At the r2SCAN level, monoclinic Cl$_5$FKPdRb$_2$ [Cm] (remark: without LO-TO splitting) shows a highest Γ-point phonon frequency of 454 1/cm. According to SevenNet-0 (machine-learned potential), trigonal Ga$_2$MnPt$_3$ [P$\bar{3}$m1] (remark: not the ground state; without LO-TO splitting) has a highest Γ-point phonon frequency of 181 1/cm. Measurements on unstrained ZnV2O6 (C2/m) find a highest zone-centre phonon of 914 cm⁻¹ (powder, Raman). At the r2SCAN level, orthorhombic zinc metavanadate [Amm2] (biaxially strained by +2% in the (001) plane, cell otherwise fixed) (remark: without LO-TO splitting) shows a highest Γ-point phonon frequency of 1080 1/cm. According to PET-OMat-S (machine-learned potential), cubic AgAuHfZn [F$\bar{4}$3m] (remark: without LO-TO splitting) has a highest Γ-point phonon frequency of 137 1/cm. At the SevenNet-0 (machine-learned potential) level, tetragonal BrSTb [P4/nmm] (remark: without LO-TO splitting) shows a highest Γ-point phonon frequency of 297 1/cm. According to HSE06, rhombohedral AlNb$_2$W$_3$ [R$\bar{3}$m] (remark: without LO-TO splitting) has a highest Γ-point phonon frequency of 487 1/cm. According to LDA, orthorhombic Ag$_2$AlLa$_2$ [Immm] (remark: without LO-TO splitting) has a highest Γ-point phonon frequency of 263 1/cm. In experiments on InN (F-43m), the highest zone-centre phonon is 457 cm⁻¹ (film, Raman scattering). According to r2SCAN, zincblende indium mononitride (-1.2% equibiaxial strain in (001)) (remark: without LO-TO splitting) has a highest Γ-point phonon frequency of 473 1/cm. According to PET-OMat-S (machine-learned potential), tetragonal Nb$_5$V$_3$ [P4/mmm] (remark: without LO-TO splitting) has a highest Γ-point phonon frequency of 234 1/cm. According to r2SCAN, monoclinic AlGeO$_8$Sc$_3$ [Cm] (remark: without LO-TO splitting) has a highest Γ-point phonon frequency of 750 1/cm. According to PBEsol, YScInN3 [Imm2] (remark: without LO-TO splitting) has a highest Γ-point phonon frequency of 533 1/cm. According to r2SCAN, Ti6PdCu [Pm-3] (remark: without LO-TO splitting) has a highest Γ-point phonon frequency of 297 1/cm. At the LDA level, BaCa2MgO [P4/mmm] (remark: without LO-TO splitting) shows a highest Γ-point phonon frequency of 239 1/cm. According to HSE06, Cu2NiSiO4 [P2/m] (+1.6% uniaxial strain along [001]) (remark: without LO-TO splitting) has a highest Γ-point phonon frequency of 786 1/cm. At the HSE06 level, Zr8CN [Fm-3m] (remark: without LO-TO splitting) shows a highest Γ-point phonon frequency of 520 1/cm. At the HSE06 level, orthorhombic BrCl$_5$Fr$_2$Mn$_2$ [Amm2] (remark: not the ground state; without LO-TO splitting) shows a highest Γ-point phonon frequency of 266 1/cm. According to PBEsol, hexagonal GaHf$_4$N$_2$Zn [P$\bar{6}$m2] (remark: without LO-TO splitting) has a highest Γ-point phonon frequency of 553 1/cm. At the MACE-MPA-0 (machine-learned potential) level, HfZrSnN [P-6m2] (remark: without LO-TO splitting) shows a highest Γ-point phonon frequency of 401 1/cm. At the PET-MAD-S 1.6 (machine-learned potential) level, CaLaIr [P3m1] (remark: without LO-TO splitting) shows a highest Γ-point phonon frequency of 182 1/cm. According to rigid-ion Morse (force field), rhombohedral manganese(II) metasilicate [R$\bar{3}$] (remark: without LO-TO splitting) has a highest Γ-point phonon frequency of 903 1/cm. According to PBEsol, Zr3NiO [Cmcm] (+2% biaxial strain in the (001) plane) (remark: without LO-TO splitting) has a highest Γ-point phonon frequency of 418 1/cm. According to r2SCAN, trigonal Br$_6$CsHgIn [P312] (constrained to the CsHgInCl$_6$ lattice) (remark: without LO-TO splitting) has a highest Γ-point phonon frequency of 206 1/cm. According to PBEsol, hexagonal AgHf$_4$N$_2$S [P$\bar{6}$m2] (remark: without LO-TO splitting) has a highest Γ-point phonon frequency of 532 1/cm. According to PET-OMat-S (machine-learned potential), tetragonal AuCSc$_2$Ti [P4/mmm] (at 4 GPa) (remark: without LO-TO splitting) has a highest Γ-point phonon frequency of 551 1/cm. According to PBEsol, tetragonal Ba$_4$Ge$_3$O$_{10}$ [I4/mmm] (-1.5% uniaxial strain parallel to [110]) (remark: without LO-TO splitting) has a highest Γ-point phonon frequency of 579 1/cm. At the r2SCAN level, tetragonal CuPt$_4$ [I4/m] (remark: without LO-TO splitting) shows a highest Γ-point phonon frequency of 183 1/cm. According to PBEsol, MgZn4Se2Te3 [R3m] (remark: without LO-TO splitting) has a highest Γ-point phonon frequency of 301 1/cm. At the CHGNet 0.3.0 (machine-learned potential) level, orthorhombic Al$_3$Ni$_5$ [Cmmm] (+1% equibiaxial strain in (010)) (remark: doubtful: it relaxed to a cell whose proportions differ from the given one's by over 8%; without LO-TO splitting) shows a highest Γ-point phonon frequency of 332 1/cm. At the PBEsol level, trigonal CsF$_3$K$_2$ [P$\bar{3}$m1] (remark: without LO-TO splitting) shows a highest Γ-point phonon frequency of 271 1/cm. According to PBEsol, orthorhombic Al$_2$Ni$_5$Zn [Cmmm] (remark: without LO-TO splitting) has a highest Γ-point phonon frequency of 339 1/cm. According to LDA, Al2CF2 [P-3m1] (remark: without LO-TO splitting) has a highest Γ-point phonon frequency of 793 1/cm. At the rVV10 level, tetragonal BaIr$_2$Sb$_2$ [I4/mmm] (remark: without LO-TO splitting) shows a highest Γ-point phonon frequency of 188 1/cm.